Formula, Space group, System, Functional, Remark, Result, lab value
monoclinic Ti4Co7Ni, No. 10, at 10 GPa, HSE06, -, volume per atom 11.3 A^3/atom, -
trigonal Ge3C, No. 156, -1.6% biaxial strain in the (10-10) plane, r²SCAN, -, DOS near E_F (about ±0.2 eV) 0.137 states/eV per atom; ħω_p (directional average) 2.414 eV; direction-averaged ρλ 47.09 10⁻¹⁶ Ω m²; E(ε) − E(0) 6.499 meV atom⁻¹; average in-plane stress (σ_xx + σ_yy)/2 (tensile > 0) -3.860 GPa; mean Fermi velocity ⟨v_F⟩ 4.085 10⁵ m/s, -
Hf2ZrSnSe8, P3m1, -, HLE16, -, hole effective mass m_h* harmonically averaged over directions 0.880 mₑ, -
tetragonal ScNb2Mg, No. 123, -, BEEF-vdW, "doubtful: the average over energy may be far from the value at the Fermi level itself, and can even change the other way", DOS near E_F (about ±0.2 eV) 1.154 states/eV per atom, -
tetragonal K4OCl2, No. 139, -, PBEsol, -, enthalpy of formation -1.58 eV atom⁻¹, -
orthorhombic Ba2CdAs2, No. 36, -, r²SCAN, -, volume per atom 32.9 A^3/atom, "volume = 32.18 Å³/atom (150 K, diffraction)"
tetragonal PdInSn, No. 131, -, r²SCAN, -, "DOS near E_F (about ±0.2 eV) 0.333 states/eV per atom; ħω_p (directional average) 6.326 eV; ħω_p,ab 6.390 eV; ω_p ∥ c 6.197 eV; direction-averaged ρλ 13.24 10⁻¹⁶ Ω m²; ρ_0λ within the basal plane 12.94 10⁻¹⁶ Ω m²", -
MgCd2SeSTe, Cm, -, HSE06, -, volume per atom 28.9 A^3/atom, -
rhombohedral Al6Si5, No. 167, on the lattice of Al6Ge5, HSE06, -, "theoretical direct gap E_g,dir 1.197 eV", -
trigonal TiMoGeC3, No. 156, on the lattice of TiMoSiC3, PBEsol, without LO-TO splitting, ω_max(Γ) 834 cm^-1, -
orthorhombic MoRu3RhAl3, No. 38, -, PBEsol, -, Debye temperature from elastic wave velocities 511.0 K, -
cubic CaF2, No. 225, +3% biaxial strain in the (110) plane, PET-OMat-S (machine-learned potential), -, isotropic average of the lattice thermal conductivity tensor at room temperature 4.079 W/(m·K); average κ_L at room temperature (isotopically pure) 4.086 W/(m·K), unstrained CaF2 (Fm-3m): thermal conductivity = 9.7 W/(m K)
tetragonal V2Sn, No. 139, -, HSE06, -, wavenumber of the lowest-lying optical phonon at the Brillouin zone centre (negative if imaginary) 181.2 cm^-1, -
cubic RuNiPt2, No. 225, -, PBEsol, -, wavenumber of the lowest-lying optical phonon at the Brillouin zone centre (negative if imaginary) 106.9 cm^-1, -
Y3ZrO, Pm-3m, -, LDA, -, wavenumber of the lowest-lying optical phonon at the Brillouin zone centre (negative if imaginary) 136.5 cm^-1, -
orthorhombic Pt3Pd, No. 65, -, r²SCAN, -, DOS near E_F (about ±0.2 eV) 1.771 states/eV per atom; mean Fermi velocity ⟨v_F⟩ 3.322 10⁵ m/s; ħω_p (directional average) 7.745 eV; direction-averaged ρλ 4.195 10⁻¹⁶ Ω m², -